Calculated properties

YAl2 in Fd-3m was studied in r2SCAN, where its elastic modulus C33 equals 189 GPa, its elastic modulus C44 equals 62.9 GPa and its elastic modulus C66 equals 62.9 GPa.
Within PBE, KV4O10 in Cmcm is found to have a spin moment at the V site of 0.18 Bohr magnetons.
Within HSEsol, wurtzite MgTe is found to have a formation energy from the elements of -1.02 eV/atom. Experiment gives it a formation enthalpy of -208 kJ/mol (wurtzite (B4), 298 K).
Within rev-vdW-DF2, Tl2TeI6 in P21/c is found to have a V/N of 40.3 A^3/atom. Experimentally, it has a volume of 40.12 Å³/atom (diffraction).
layered perovskite La2Ti2O7 in P2_1 was studied in HSEsol, where its computed VBM–CBM gap equals 4.48 eV. Experimentally, La2Ti2O7 (P21) has a band gap of 3.8 eV (monoclinic perovskite).
Within LDA, columbite NiNb2O6 is found to have a spin moment at the Ni site of 1.42 Bohr magnetons.
K2AgIn3Se6 in C2/c was studied in PBE0, where its computed Eg^dir equals 2.73 eV.
Within r2SCAN, crocoite (PbCrO4) is found to have a binding energy per atom relative to free atoms of 4.71 eV/atom. In experiments on it, the cohesive energy is 2519.2 kJ/mol, or 4.3516 eV per atom (298 K).
Within HSE06+D3, Ag2PdO2 in Immm is found to have a unit-cell edge length a of 2.972 Å, a unit cell dimension b of 4.504 Å and a c of 9.848 Å. Measurements on Ag2PdO2 (Immm) find a = 3.008 Å (X-ray powder diffraction, on the paper's own axes).
Within PBEsol, Re2C in P6_3/mmc is found to have a unit-cell edge length a of 2.834 Å and a c of 9.826 Å. Experiment gives it a = 2.842, c = 9.858 Å (powder XRD).
Within BEEF-vdW, beta-FeB in Pnma is found to have a bulk modulus of 251 GPa. Measurements on FeB (Pnma) find a bulk modulus of 248 GPa (powder, X-ray diffraction in a diamond anvil cell to 24 GPa).
Within r2SCAN0, CdCl2-type CoCl2 in R-3m is found to have a formation energy from the elements of -1.55 eV/atom. As measured, it has a formation enthalpy of -312.5 kJ/mol (hexagonal, 298 K).
Within DD-RSH-CAM with spin-orbit coupling, perovskite KTaO3 (r2SCAN-optimized structure) is found to have a computed Eg^dir of 5.06 eV. In experiments on it, the smallest direct gap is 4.35 eV (single crystal, spectroscopic ellipsometry).
Within revPBE, β-Ga2O3 (remark: of the electrons alone, at long wavelengths) is found to have a refractive index of 2.06 and a birefringence of 0.0333. In experiments on it, the refractive index is 1.93.
Within r2SCANh, Ba5(BO3)3F in Pnma is found to have a computed Eg^dir of 5.45 eV. Experiment gives Ba5(BO3)3F (Pnma) an optical gap of 5.3 eV (orthorhombic, Sr5(BO3)3F type, single crystal, 300 K, optical absorption).
Within r2SCAN, LaCu2 in P6/mmm is found to have a formation energy from the elements of -0.20 eV/atom.